DFT results

compound & symmetry & theory & V/N [Å^3/atom] & lab value \\
\hline
cubic Sc-Pd-Au-Sn compound ScPdAuSn & F$\bar{4}$3m, No. 216 & DFT-r2SCAN & 18.4 & - \\
orthorhombic ruthenium aluminum phosphide Ru$_{2}$AlP & Cmcm, No. 63 & DFT-r2SCAN & 13.4 & - \\
orthorhombic Sc-Zn-Al compound Sc$_{3}$ZnAl & Cmcm, No. 63 & DFT-r2SCAN & 20.3 & - \\
tetragonal yttrium nickel palladium silicide Y$_{2}$Ni$_{3}$PdSi$_{4}$ & P$\bar{4}$m2, No. 115 & DFT-r2SCAN & 15.2 & - \\
orthorhombic CuScGeSe$_{3}$ & Cmcm, No. 63 & DFT-r2SCAN & 21.9 & - \\
monoclinic scandium iridium oxide Sc$_{6}$Ir$_{2}$O & P2$_{1}$/c, No. 14 & DFT-r2SCAN & 18.6 & - \\
monoclinic palladium gold arsenide Pd$_{6}$AuAs & C2/m, No. 12 & DFT-r2SCAN & 15.4 & - \\
rhombohedral LiGe$_{3}$SbTe$_{5}$ & R3m, No. 160 & r2SCAN+rVV10 & 27.4 & - \\
orthorhombic PN$_{4}$H$_{8}$Cl & Pbcn, No. 60 & r2SCAN+rVV10 & 9.8 & volume = 10.32 Å³/atom (diffraction) \\
tetragonal KBa$_{4}$As$_{3}$O & I4/mcm, No. 140 & r2SCAN+rVV10 & 30.9 & - \\
tetragonal Au-Pb compound AuPb$_{3}$ & I$\bar{4}$2m, No. 121 & DFT-r2SCAN & 27.5 & volume = 26.27 Å³/atom (diffraction) \\
orthorhombic ordered Ta$_{1.5}$Nb$_{1.5}$Sn & Pmm2, No. 25 & DFT-r2SCAN & 18.6 & - \\
Ca2IrPt3Si4 & P-4m2 & DFT-r2SCAN & 17.0 & - \\
Ta2Pd9Au & P4/mmm & DFT-r2SCAN & 15.4 & - \\
monoclinic rhodium gold antimonide RhAuSb$_{6}$ & C2/m, No. 12 & r2SCAN+rVV10 & 26.8 & - \\
orthorhombic thallium(I) selenate (Tl$_{2}$SeO$_{4}$) & P2$_{1}$2$_{1}$2$_{1}$, No. 19 & DFT-r2SCAN & 19.0 & Tl2SeO4 (Pnma): volume = 18.91 Å³/atom (diffraction) \\
tetragonal Sr-La-Pd-Sn compound Sr$_{2}$LaPd$_{4}$Sn$_{3}$ & P$\bar{4}$m2, No. 115 & DFT-r2SCAN & 24.9 & - \\
Ca2Pt3GeSi4 & P-4m2 & DFT-r2SCAN & 17.7 & - \\
tetragonal lanthanum technetium rhodium silicide LaTcRhSi$_{2}$ & I$\bar{4}$m2, No. 119 & DFT-r2SCAN & 18.1 & - \\
orthorhombic scandium ruthenium boride ScRu$_{3}$B$_{4}$ & Cmcm, No. 63 & DFT-r2SCAN & 10.5 & - \\
YMg8Pd4 & I4/mmm & DFT-r2SCAN & 18.9 & - \\
hexagonal Zr-Cu-Al compound ZrCu$_{4}$Al & P6/mmm, No. 191 & DFT-r2SCAN & 14.2 & - \\
monoclinic potassium yttrium neptunium telluride K$_{3}$Y$_{2}$NpTe$_{6}$ & C2/m, No. 12 & r2SCAN+rVV10 & 35.6 & - \\
hexagonal CsNaSeO$_{4}$ & P6$_{3}$, No. 173 & DFT-r2SCAN & 20.4 & - \\